{"formula": "Sn2Ge5Si", "sg": "P3m1", "case": "shear strain of +2.25% between the [11-20] and [1-100] directions", "xc": "GGA-PBEsol", "calculated electronic band gap [eV]": 0.0}
{"formula": "NaCl-type SnSb", "case": "-0.5% uniaxial strain parallel to [001]", "xc": "LDA", "electronic DOS in a window of about ±0.2 eV centered on the Fermi energy [states/eV per atom]": 0.431, "mean carrier speed at the Fermi energy [10⁵ m/s]": 13.81, "total energy per atom referenced to zero strain [meV atom⁻¹]": 0.430, "axial stress under uniaxial loading (tensile positive) [GPa]": -0.783}
{"formula": "CoPt2Si6", "sg": "I4/mmm", "xc": "revPBE", "electronic DOS in a window of about ±0.2 eV centered on the Fermi energy [states/eV per atom]": 0.178}
{"formula": "W3MoS8", "sg": "P-6m2", "case": "shear strain of +2.25% between the [1-100] and [0001] directions", "xc": "HSE06@PBE", "calculated electronic band gap [eV]": 1.3, "experimental value": "Mo0.25W0.75S2 (alloy, P63/mmc): optical gap 1.9 eV (1 layer, reflectance contrast at room temperature)"}
{"formula": "Pd5InAs", "sg": "P4/mmm", "xc": "GGA-PBEsol", "electronic DOS in a window of about ±0.2 eV centered on the Fermi energy [states/eV per atom]": 0.150}
{"formula": "Pb2BiVO6", "sg": "P4/mmm", "case": "pressure: 6 GPa", "xc": "SevenNet-0 (machine-learned potential)", "remark": "not the ground state", "atomic volume [Å³/atom]": 14, "experimental value": "Pb2BiVO6 (Pc) at ambient pressure: volume 16.36 Å³/atom (diffraction)"}
{"formula": "Cu6SnSi", "sg": "Pmm2", "case": "+1.2% uniaxial strain parallel to [010]", "xc": "PET-OMAD-S (machine-learned potential)", "atomic volume [Å³/atom]": 13}
{"formula": "CrN", "sg": "P63/mmc", "xc": "GGA-PBEsol", "atomic volume [Å³/atom]": 8, "experimental value": "CrN (Fm-3m): volume 8.92 Å³/atom (diffraction)"}